First-principles data

compound & space group & case & functional & result & experiment \\
\hline
rhombohedral ZrCo$_2$CaO$_6$ & R32, No. 155 & external pressure of 4.5 GPa & GGA-PBEsol & lattice constant a 5.247 Å; lattice constant c 11.85 Å; density 6.084 g/cm³; mean distance to the nearest neighbour 1.924 Å; shortest distance from Co to its first shell of neighbours 1.867 Å; longest distance from Co to its first shell of neighbours 1.893 Å & - \\
hexagonal NiNdAs & P6$_3$/mmc, No. 194 & - & GGA-PBE & lattice constant a 4.125 Å; lattice constant c 16.13 Å & - \\
orthorhombic GaCuCoSb & Pmc2$_1$, No. 26 & - & GGA-PBEsol & lattice constant a 3.637 Å; lattice constant b 5.864 Å; lattice constant c 5.680 Å; density 8.607 g/cm³; mean distance to the nearest neighbour 2.436 Å; shortest distance from Ga to its first shell of neighbours 2.358 Å & - \\
tetragonal Mo$_5$Si$_3$ & I4/mcm, No. 140 & - & GGA-PBEsol & lattice constant a 9.612 Å; lattice constant c 4.870 Å; density 8.326 g/cm³; mean distance to the nearest neighbour 2.497 Å; shortest distance from Mo to its first shell of neighbours 2.435 Å; longest distance from Mo to its first shell of neighbours 3.223 Å & a = 9.642, c = 4.905 Å (W5Si3 type), density = 8.19 g/cm³ (W5Si3 type) \\
monoclinic RbGeBrI$_2$ & Cm, No. 8 & +3.6% [001] uniaxial strain & GGA-PBEsol & lattice constant a 8.487 Å; lattice constant b 8.231 Å; lattice constant c 5.743 Å; density 4.087 g/cm³; mean distance to the nearest neighbour 2.858 Å; shortest distance from Rb to its first shell of neighbours 3.679 Å & - \\
rhombohedral NiCoSi$_4$ & R-3m, No. 166 & ε$_{biax}$ = +2% in the (0001) plane & GGA-PBEsol & lattice constant a 3.845 Å; lattice constant c 18.26 Å; density 4.900 g/cm³; mean distance to the nearest neighbour 2.301 Å; shortest distance from Si to its first shell of neighbours 2.270 Å; longest distance from Si to its first shell of neighbours 2.718 Å & - \\
Al2InGaO6 & R3 & +2% biaxial strain in the (0001) plane & GGA-PBE & lattice constant a 5.171 Å; lattice constant c 13.33 Å; density 5.400 g/cm³; mean distance to the nearest neighbour 1.949 Å; shortest distance from Al to its first shell of neighbours 1.910 Å; longest distance from Al to its first shell of neighbours 2.035 Å & - \\
trigonal SiC & P3m1, No. 156 & +3% [0001] uniaxial strain & GGA-PBEsol & lattice constant a 3.073 Å; lattice constant c 12.98 Å; density 3.137 g/cm³; mean distance to the nearest neighbour 1.893 Å; shortest distance from C to its first shell of neighbours 1.893 Å; longest distance from C to its first shell of neighbours 1.938 Å & unstrained SiC (phase not stated): density = 3.211 g/cm³ (black abrasive grain, 98.7% SiC) \\
GeSb2SeTe3 & - & sheet & GGA-PBEsol & lattice constant a 4.128 Å; mean distance to the nearest neighbour 2.899 Å; height between the outermost atoms 10.84 Å & - \\
CuV2S4 & Fd-3m & - & GGA-PBEsol & lattice constant a 9.738 Å; density 4.225 g/cm³; mean distance to the nearest neighbour 2.254 Å; shortest distance from V to its first shell of neighbours 2.381 Å; longest distance from V to its first shell of neighbours 2.381 Å & a = 9.8 Å (cubic spinel), density = 4.12 g/cm³ (spinel, X-ray density) \\
rhombohedral NbSiC$_2$ & R3m, No. 160 & - & GGA-PBEsol & lattice constant a 3.185 Å; lattice constant c 16.59 Å; density 4.957 g/cm³; mean distance to the nearest neighbour 1.954 Å & - \\
monoclinic NbLaS$_4$ & Cm, No. 8 & - & PBE+D3(BJ) & lattice constant a 11.51 Å; lattice constant b 3.603 Å; lattice constant c 6.704 Å; density 4.424 g/cm³; mean distance to the nearest neighbour 2.502 Å; β of the conventional cell 103.4 ° & - \\